formula  symmetry  theory  remark  result  observed
cadmium silver scandium telluride CdAgScTe3  P1  PBEsol  -  density 5.401 g/cm³; mean distance to the nearest neighbour 2.757 Å; mean distance from Cd to its 4 nearest neighbours 2.817 Å  -
Ta-W-Au compound TaWAu8  Cmmm  HSE06  -  volume 17.2 Å³ per atom  -
magnesium metaniobate  C2/m  HSE06  -  calculated smallest direct gap 5.508 eV  MgNb2O6 (Pbcn): optical gap 4.2 eV (single crystal, 15 K, optical absorption edge)
PdRh3  P-6m2  RPA@r2SCAN  -  formation energy 0.06 eV per atom  -
cesium lutetium telluride CsLuTe2  R-3m  PBEsol  -  elastic constant C13 19.76 GPa; elastic constant C33 60.29 GPa; elastic constant C44 21.25 GPa; Poisson's ratio (Hill average) 0.250; longitudinal speed of sound in a polycrystal 2.933 km/s; transverse speed of sound in a polycrystal 1.693 km/s  -
Ta-Mo-Au compound TaMoAu2  Cmmm  r2SCAN+SOC  doubtful: it includes the strain energy of another functional's geometry  formation energy 0.09 eV per atom  -
ordered InP0.75As0.25  Amm2  HSE06  -  calculated band gap 1.09 eV  -
Al3GaP2Sb2  Cm  PET-OMat-S (machine-learned potential)  -  lowest optical phonon at the zone centre (negative if imaginary) 54.56 cm⁻¹  -